compound  space group  theory  remark  result  expt.
diopside (CaMgSi2O6)  C2/c  BLYP  -  lattice parameter a 9.981 Å; unit cell dimension b 9.101 Å; unit cell dimension c 5.382 Å; lattice parameter β 106.97 °  a = 9.752, b = 8.926, c = 5.248 Å (powder XRD, on the paper's own axes)
CuAl2-type Fe$_{2}$B  -  revPBE+D3  -  heat of formation -0.37 eV/atom  formation enthalpy -71.2 kJ/mol (tetragonal)
C14 TaMn$_{2}$  -  r²SCAN0  in its own antiferromagnetic order  net magnetization 0.00 Bohr magnetons per atom  -
rhodochrosite (MnCO3)  -  r²SCAN+rVV10, Reuss's bound, as under hydrostatic pressure  -  bulk elastic modulus 109 GPa  bulk modulus 107 GPa